First-principles data

Compound	System	Functional	Calculated band gap [eV]	measured
cubic AlLaO3	at p = 3 GPa	HSE06	5.0	AlLaO3 (R-3c) at ambient pressure: band gap 5.6 eV (single crystal, optical measurement)